Computed values

Crystal, Symmetry, Case, Theory, Remark, Result, expt.
MnFe2Si3, No. 65, -, MS-B86bl, -, theoretical Eg 0.0 eV, -
CeCo2Ga2, I4/mmm, -, PBEsol+SOC, -, magnetic moment 0.0 Bohr magnetons per atom, -
Ga6AlInAs7Sb, No. 8, "ε_[001] = -1.5%, uniaxial", LAK, -, hole effective mass (harmonic mean over directions) 0.195 m_0, -
In2GaAlN4, P3m1, -, PBEsol+D3(BJ), doubtful: it includes the strain energy of another functional's geometry, formation enthalpy -0.5 eV per atom, -
MnRh5Cu2, I4/mmm, -, DFT-HSE06, -, density of states N(E) averaged over approximately EF ± 0.2 eV 0.634 states/eV per atom; spin polarisation of the electronic states near the Fermi level 28.37 %; maximum site-projected spin moment 4.242 Bohr magnetons, -
RuAl2, No. 139, "(100) biaxial strain, ε = -1.5%", AM05, -, volume 13 Å^3/atom, -
BaAg2As2, I4/mmm, -, DFT-r2SCAN, -, cell parameter a 4.572 angstrom; lattice constant c 11.26 angstrom; calculated density 7.099 g/cc; mean nearest-neighbor separation 2.835 angstrom; min. Ag–1NN distance 2.740 angstrom; distance from silver to the furthest atom in its first coordination sphere 2.740 angstrom, "a = 4.603, c = 10.867 Å (295 K, diffraction)"
PbZnSn2SeS3, No. 8, -, DFT (LDA), -, theoretical Eg 0.0 eV, -
Hg2Ge2PAs3, No. 5, -, SevenNet-l3i5 (machine-learned potential), -, volume 26 Å^3/atom, -
Co2Ga2Se5, P-3m1, at 1.5 GPa, HISS, -, theoretical Eg 0.0 eV, -
PtCo3Al4, No. 123, "ε_[110] = +0.75%, uniaxial", DFT-PBEsol, -, density of states N(E) averaged over approximately EF ± 0.2 eV 0.358 states/eV per atom; E_strained − E_unstrained 0.569 meV/atom; uniaxial tensile stress (negative in compression) 1.913 GPa, -
ZrTa2Al4, No. 139, -, SevenNet-0 (machine-learned potential), -, second-order elastic constant C44 10.33 GPa; Hill-averaged Poisson ratio 0.420; polycrystalline longitudinal sound velocity 4.646 km s⁻¹; transverse elastic wave velocity in the polycrystal 1.726 km s⁻¹; Debye temperature ΘD from the average sound velocity 222.4 K, -
Y2Mo2C3, No. 12, -, AM05, -, density of states N(E) averaged over approximately EF ± 0.2 eV 0.312 states/eV per atom, -
AlCrNi2C, No. 123, -, DFT-PBEsol, -, volume 11 Å^3/atom, -
CuSb2Se6, No. 12, -, MVS, -, density of states N(E) averaged over approximately EF ± 0.2 eV 0.497 states/eV per atom, -
Y3Rh2PdIn3, P-62m, -, PET-OMAD-S (machine-learned potential), without LO-TO splitting, top zone-centre optical mode 179 cm⁻¹, -
CaAgBi, No. 129, -, DFT-PBEsol, -, density of states N(E) averaged over approximately EF ± 0.2 eV 0.113 states/eV per atom; Hill shear modulus 20.46 GPa; VRH Young's modulus 53.71 GPa; second-order elastic constant C11 84.61 GPa; second-order elastic constant C12 18.41 GPa; second-order elastic constant C13 36.32 GPa, -
MgCdTe2, Pmc21, -, DFT-PBEsol, -, theoretical Eg 1.5 eV, -
wolframite-type scandium tantalate, No. 13, "ε_[010] = +1.2%, uniaxial", vdW-DF-C09, doubtful, hole effective mass (harmonic mean over directions) 3.550 m_0, -
ε-iron monosilicide, No. 198, -, DFT-PBEsol, doubtful: the gap is so narrow that the bands may be crossed or inverted, theoretical minimum direct band gap 0.151 eV, "smallest direct gap 0.07 eV (cubic FeSi (B20), single crystal, 7 K, spectroscopic ellipsometry)"
Sr2RuPt3Si4, P-4m2, -, r2SCAN+rVV10, -, formation enthalpy -0.9 eV per atom, -
Ta2IrNi8, No. 12, -, PET-OMat-S (machine-learned potential), -, lowest zone-center optical phonon frequency (negative if imaginary) 103.8 cm⁻¹, -
A15 niobium-tin, -, "(110) biaxial strain, ε = -1%", DFT-HSE06, "doubtful: the cells may differ in a second way, such as a distortion that only some of them made, so their differences needn't come from the stated change", density of states N(E) averaged over approximately EF ± 0.2 eV 0.887 states/eV per atom, -
EuAgAl3, I4mm, -, PET-OMat-S (machine-learned potential), -, formation enthalpy -0.3 eV per atom, -
PdPt2AsTe, No. 11, -, DFT-r2SCAN, -, formation enthalpy -0.2 eV per atom, -
Fr2AsOF5, I4mm, -, DFT-PBEsol, doubtful: the cell isn't fully relaxed, hole effective mass (harmonic mean over directions) 2.500 m_0; Hill shear modulus 5.76 GPa; VRH Young's modulus 15.58 GPa; second-order elastic constant C11 25.10 GPa; second-order elastic constant C12 13.48 GPa, -
SrPdS2O, Cmcm, -, HISS+SOC, doubtful: it relaxed to a cell whose proportions differ from the given one's by over 8%, theoretical minimum direct band gap 1.061 eV, -
ScRuSn5, No. 123, -, vdW-DF2, -, formation enthalpy 0.1 eV per atom, -
Ag4CuNiSn2, Pm, +1% uniaxial strain along [100], DFT-r2SCAN, -, distance from copper to the furthest atom in its first coordination sphere 3.304 angstrom, -
VCoNiSi3, No. 160, -, DFT-HSE06, -, theoretical minimum direct band gap 1.374 eV; median photon energy of the optical transitions 3.059 eV, -
ordered SnS1.5Se0.5, No. 2, "(001) biaxial strain, ε = -3.6%", HSE06+D3(BJ), -, theoretical Eg 1.2 eV, -
Cr2ZnC, No. 166, -, DFT (LDA), -, theoretical Eg 0.0 eV, -